Simulation summary

[mBJ] rhombohedral ordered Ga0.2Al0.8N (R3m), at 8 GPa: calculated band gap E_g = 4.29 eV
[DFT-PBEsol] TiAg5 (P4/mmm): elastic modulus C33 = 144.2 GPa, elastic modulus C44 = 60.01 GPa, direction-averaged Drude plasma frequency = 5.473 eV, intraband plasma frequency ω_p (E ∥ ab) = 5.873 eV, free-carrier plasma energy in the c direction = 4.572 eV, ρ_0λ averaged over transport directions = 9.739 10⁻¹⁶ Ω m²
[DFT (r2SCAN)] monoclinic SrTiF5 (C2/c): largest atomic spin magnetic moment = 0.758 μB
[DFT (r2SCAN)] tetragonal MgTiTa (P4/nmm): ρ(300 K) = 49.9 μΩ cm
[r2SCAN+rVV10] rhombohedral MnNi4Ga3 (R-3m): magnetization M = 0.57 Bohr magnetons per atom
[r2SCAN+rVV10+SOC] tetragonal AgCuHgSnTe4 (I-4), at 4 GPa: mean atomic volume = 29.3 Å^3/atom
[PET-OMat-S (machine-learned potential)] NbZrCN (R3m): formation energy from the elements = -1.11 eV atom⁻¹
[DFT (LDA)] hexagonal RbKNaAs (P63mc) (remark: doubtful: the gap is so narrow that the bands may be inverted): CBM effective mass = 0.10 m_e
[DFT-PBEsol] BaSrTe2 (R3m): bulk modulus = 33 GPa
[DFT (r2SCAN)] LaAgSi (I41md), -1.2% biaxial strain in the (001) plane: mean atomic volume = 23.5 Å^3/atom
[r2SCAN+rVV10+SOC] trigonal TaNb3V2C3 (P3m1): formation energy from the elements = -0.58 eV atom⁻¹
[DFT-PBEsol] tetragonal CrCoNi2 (P4/mmm), on the lattice of CrCoPt2 (remark: doubtful): magnetization M = 0.30 Bohr magnetons per atom
[DFT-PBEsol] rhombohedral ZnAlPSe (R3m), +1.6% biaxial strain in the (0001) plane: frequency of the lowest Γ-point optical mode (negative values denote imaginary frequencies) = 77.07 cm-1
[hybrid DFT (HSE06)] CsCl-type TiRe: calculated band gap E_g = 0.00 eV
[hybrid DFT (HSE06)] trigonal PbRe2O6 (P-31m): magnetization M = 0.44 Bohr magnetons per atom
[hybrid DFT (HSE06)] tetragonal CuAuZnSiSe4 (I-4): calculated band gap E_g = 1.43 eV
[rVV10] triclinic ordered W0.5Mo0.5Se1.75S0.25 (P1): mean atomic volume = 21.0 Å^3/atom
[PET-OMat-S+D3(BJ) (machine-learned potential)] triclinic H2InBr5 (P1), on the lattice of H2GaBr5: frequency of the lowest Γ-point optical mode (negative values denote imaginary frequencies) = 36.41 cm-1
[hybrid DFT (HSE06)] tetragonal Hf2Ge (I4/mcm), -0.5% uniaxial strain along [110]: frequency of the lowest Γ-point optical mode (negative values denote imaginary frequencies) = 80.82 cm-1
[DFT-PBEsol] rhombohedral ordered Mg0.2Cd0.8S0.4Se0.6 (R3m), on the lattice of MgZn4S2Se3: calculated smallest valence-to-conduction band gap at the same k-point = 0.893 eV
[DFT (r2SCAN)] Sc2HfCdC (P4/mmm): formation energy from the elements = -0.59 eV atom⁻¹
[PET-MAD-S 1.6 (machine-learned potential)] triclinic ordered PtI0.5Br1.5 (P1), -3% biaxial strain in the (001) plane: mean atomic volume = 29.5 Å^3/atom
[optPBE-vdW] tetragonal RbKMgGeO4 (I-4): m_h* (harmonic average over directions) = 2.900 m_e, G_H = 21.97 GPa, E_VRH = 58.41 GPa, elastic modulus C11 = 119.0 GPa, elastic modulus C12 = 26.74 GPa, elastic modulus C13 = 47.73 GPa
[optB86b-vdW] rhombohedral SrCaAuGa (R3m), on the lattice of SrCaRhGa: DOS near E_F (about ±0.2 eV) = 0.877 states/eV per atom, ⟨v_F⟩ = 3.506 10⁵ m/s
[N12-SX] cubic aluminium antimonide, +2.4% biaxial strain in the (110) plane: calculated band gap E_g = 1.62 eV; vs experiment: unstrained AlSb (zincblende, F-43m): band gap 1.63 eV
[DFT (LDA)] layered lithium niobite: mean atomic volume = 9.1 Å^3/atom; vs experiment: volume 9.66 Å³/atom (diffraction)
[rVV10] monoclinic Mo2OF8 (C2/m) (remark: doubtful): CBM effective mass = 3.12 m_e
[SevenNet-l3i5+D3(BJ) (machine-learned potential)] BaCa3Te4 (P4/mmm): G_H = 17.51 GPa, E_VRH = 45.27 GPa, elastic modulus C11 = 58.11 GPa, elastic modulus C12 = 34.30 GPa, elastic modulus C13 = 16.13 GPa, elastic modulus C33 = 79.03 GPa
[HISS] SrPtO3 (Imma), -1% biaxial strain in the (100) plane: calculated smallest valence-to-conduction band gap at the same k-point = 2.143 eV, E_strain = 3.042 meV per atom, average in-plane normal stress (+ tensile, − compressive) = -4.100 GPa
[hybrid DFT (HSE06)] RuPt4 (I4/m) (remark: without LO-TO splitting): highest optical phonon frequency at Γ = 183 cm-1
[PBEsol+D3(BJ)] Mg3Zn2S2SeTe2 (Cm): Zn5S2SeTe2–Mg5S2SeTe2 mixing energy (Cm endmembers as reference) = 30.15 meV per atom
[DFT-PBEsol] WC-type ZrSe (P-6m2): DOS near E_F (about ±0.4 eV) = 0.201 states/eV per atom